Computed values

crystal  space group  case  theory  result  experiment
strontium orthovanadate  R-3m  -1% (10-10) biaxial strain  DFT (PBEsol)  volume 13.7 Å³ per atom  unstrained Sr3V2O8 (R-3m): volume = 14.10 Å³/atom (diffraction)
Y2HfO5  Cmcm  +2.4% biaxial (001) strain at constant perpendicular cell length  DFT (PBEsol)  hole mass (harmonic mean over directions) 1.688 m_e; energy relative to the unstrained cell 18.50 meV/atom; mean in-plane stress, positive in tension 7.946 GPa  -